Simulation summary

* Li$_3$BrI$_2$ [No. 44], (1 0 0) face, thickness t = 10.9 Å: r²SCAN+rVV10 CBM depth below vacuum 1.75 eV
* Cd$_3$SnSe$_4$ [No. 121], (1 0 0) face, thickness t = 15.6 Å: HISS CBM depth below vacuum 4.93 eV
* ZnO [R3m], (11-20) surface, 8.1 Å film: LDA CBM depth below vacuum 4.41 eV [expt.: ZnO (P63mc): electron affinity 4.38 eV ((11-20) face)]
* SrCrF$_6$ [No. 166], (11-20) face, thickness t = 3.6 Å: MS0 CBM depth below vacuum 6.66 eV
* SrAgBi [No. 186], (11-20) face, thickness t = 9.8 Å: r2SCAN CBM depth below vacuum 3.36 eV
* LiTl$_2$GaF$_6$ [No. 164], (11-20) face, thickness t = 5.9 Å: HSE06 CBM depth below vacuum 2.03 eV
* Hf3N4 [R-3m], (11-20) surface, 8.5 Å film: HSE06 CBM depth below vacuum 2.05 eV
* BeHgZn3Te5 [Imm2], (100) surface, 8.5 Å film: PBEsol CBM depth below vacuum 3.71 eV
* YHBrI, sheet: HSE06 (remark: doubtful) CBM depth below vacuum 2.31 eV
* NiBi2F8, neutral F vacancy (next to 1 Ni) in a sheet, 33-atom cell: HSE06 (remark: doubtful) CBM depth below vacuum 3.80 eV
* AlSiP$_3$ [No. 62], (1 0 0) face, thickness t = 5.9 Å: WC (remark: doubtful: the cells may differ in a second way, such as a distortion that only some of them made, so their differences needn't come from the stated change) CBM depth below vacuum 3.98 eV
* Pb$_5$SnS$_4$Se$_2$ [No. 164], (10-10) face, thickness t = 3.6 Å: HSE06 CBM depth below vacuum 3.54 eV